[PET-OMAD-S (machine-learned potential)] B3 AlSb, under an applied pressure of 1 GPa: cell volume per atom = 28.6 Å3/atom; vs lab value: AlSb (F-43m) at ambient pressure: volume 28.86 Å³/atom (diffraction)
[rigid-ion Morse (force field)] MgO (P4₂/mnm), [110] axis strained by -1.5%, remaining dimensions unchanged: strain energy = 1.318 meV per atom, stress along the uniaxial loading direction (positive for tension) = -2.236 GPa
[DFT-HSE06] RhMnTiGe (F4̄3m), biaxial ε_∥ = +1.6%, (001) plane (remark: without LO-TO splitting): ω_max(Γ) = 287 cm⁻¹
[PET-OMat-S (machine-learned potential)] GaInNSb (Pmn2₁): K_0 = 67 GPa